Simulation summary

PET-OMAD-S+D3(BJ) (machine-learned potential) predicts that Ag4Te4Ti [I-42m] (biaxial ε∥ = -4.5%, (110) plane) has a volume of 25.8 Å³ per atom. r2SCAN gives InO4Sb [P2_1/c] a volume of 12.2 Å³ per atom. r2SCAN predicts that Ni2Sn [Fd-3m] has a volume of 13.7 Å³ per atom. BEEF-vdW gives Ba2SnS4 [Ama2] a volume of 31.6 Å³ per atom. In experiments on Ba2SnS4 (Pna21), the volume is 29.54 Å³/atom (diffraction).